vdW-DF3-opt1 run on AgGaS2 (R3m) finished: average volume per atom = 19 Å³ per atom; vs measured: AgGaS2 (I-42d): volume 21.15 Å³/atom (diffraction)
HSE06+D3(BJ) run on Bi7SbSe12 (#6) finished: average volume per atom = 26 Å³ per atom
PET-OMat-S (machine-learned potential) run on LaNiZnAl (R3m) finished: average volume per atom = 20 Å³ per atom
DFT (PBEsol) run on Ag2SiO3 (#14) finished: average volume per atom = 14 Å³ per atom; vs measured: Ag2SiO3 (P212121): volume 13.35 Å³/atom (diffraction)
DFT (PBEsol) run on Cs3RbAu2P2 (Pm) finished: average volume per atom = 33 Å³ per atom
rev-vdW-DF2 run on AlZnPdBa (#160) finished: average volume per atom = 25 Å³ per atom
DFT (r2SCAN) run on NiPtCu2 (#47) finished: average volume per atom = 12 Å³ per atom
r2SCAN+rVV10 run on AlIr2VY (#119) finished: average volume per atom = 18 Å³ per atom